Formula	Space group	Case	Functional	Cell volume per atom [Å3/atom]	measured
SbGa3N2As2	P3m1, no. 156	-	DFT (PBEsol)	16.8	-
Ta5Nb	P4/mmm	-	MS-PBEl	17.8	-
MgCu2SiS4	I-42m, no. 121	-	r2SCAN+D3(BJ)	18.3	MgCu2SiS4 (Pmn21): volume 18.83 Å³/atom (293 K, diffraction)
lanthanum yttrium oxide (LaYO3)	R-3, no. 148	-	r2SCAN meta-GGA	16.0	-
LaLu3N2Se2F2	Cm, no. 8	-0.5% biaxial strain parallel to (010)	DFT (PBEsol)	18.3	-
Si2Br	R-3m, no. 166	-	DFT-LDA	23.5	-
Sr2N2H	C2/c	-	HSE06 hybrid DFT	17.9	-
FrKBr2	R-3m	-	r2SCAN meta-GGA	43.4	-
Zr4GaSi	I422, no. 97	-	WC	19.4	-
Ga2Se2S	Cm, no. 8	-	rVV10	23.3	-
TiPt2S2Se4	P3m1, no. 156	-0.5% biaxial strain parallel to (0001)	r2SCAN+D3(BJ)	20.7	-
Hf2TiN	P63/mmc, no. 194	-	TM	16.0	-